Simulation summary

compound & symmetry & system & observed & functional & cell volume per atom [Å3/atom] \\
\hline
intermetallic Ta2MoOs & Fm-3m, cubic & ε_biax = +4.5% in the (111) plane & - & DFT-PBEsol & 16.8 \\
MgBa2Se2F2 & P-4m2, tetragonal & - & - & SevenNet-0+D3(BJ) (machine-learned potential) & 24.6 \\
intermetallic RuCo2CuAl4 & I4/mmm, tetragonal & ε_biax = +1.5% in the (001) plane & - & DFT-r2SCAN & 12.3 \\
Y5S7 & C2/m & - & - & DFT-r2SCAN & 22.9 \\
Sc4Bi3Se (scandium bismuth selenide) & Cmmm, orthorhombic & at a pressure of 4.5 GPa & - & DFT-PBEsol & 23.2 \\
ordered WGe0.5Sn1.5 & Cm, monoclinic & - & - & DFT-PBEsol & 18.2 \\
Mn6Ge2P & P-62m & no spin & - & DFT-PBEsol & 11.1 \\
SrPd4O8 (strontium palladium oxide) & R-3m, rhombohedral & ε_biax = +1.5% in the (0001) plane & - & AM05 & 15.1 \\
MnCu3Te2Se2 & Cmm2 & - & - & SevenNet-l3i5 (machine-learned potential) & 23.4 \\
intermetallic Mo3Mn5 & P4/mmm, tetragonal & - & - & DFT (LDA) & 12.2 \\
TiPbZnMgO6 & R3, rhombohedral & - & - & DFT-r2SCAN & 11.2 \\
SrPdCl6 (strontium palladium chloride) & R-3m, rhombohedral & - & - & rev-vdW-DF2 & 25.2 \\
LiCrS2 & C2/m & at 1.5 GPa & LiCrS2 (P-3m1) at ambient pressure: volume = 15.57 Å³/atom (diffraction) & PET-OMat-S (machine-learned potential) & 15.5 \\
intermetallic Co4Ni5 & I4/mmm, tetragonal & - & - & EAM (force field) & 11.0 \\
Bi2S2Se & R3m & - & - & vdW-DF & 30.3 \\
C6Cl2N2S4 & P2_1/c, monoclinic & - & volume = 16.90 Å³/atom (293 K, diffraction) & r2SCAN+D3(BJ) & 16.6 \\
K4Na2SbBi & P-6m2, hexagonal & -3.6% [1-100] uniaxial strain & - & PET-MAD-S 1.6 (machine-learned potential) & 38.0 \\
VNbO5 & P4/nmm & +0.75% uniaxial strain along [100] & - & r2SCAN+D3(BJ) & 13.1 \\
La3VSb5 (lanthanum vanadium antimonide) & P6_3/mcm, hexagonal & - & - & DFT-PBEsol & 26.3 \\
intermetallic Zr2NiGa & P4/mmm, tetragonal & - & - & SG4 & 17.0 \\
monoclinic Sc2O3 & - & at a pressure of 6 GPa & Sc2O3 (Ia-3) at ambient pressure: volume = 11.96 Å³/atom (diffraction) & DFT-r2SCAN & 10.7 \\
Nb4GaC2 (niobium gallium carbide) & R-3m, rhombohedral & +2% [11-20] uniaxial strain & - & DFT-PBEsol & 14.2 \\
GeAt2 & P6_3mc, hexagonal & - & - & r2SCAN+rVV10 & 38.0 \\
NiCu6 & C2/m & +0.75% uniaxial strain along [010] & - & DFT-HSE06 & 11.7 \\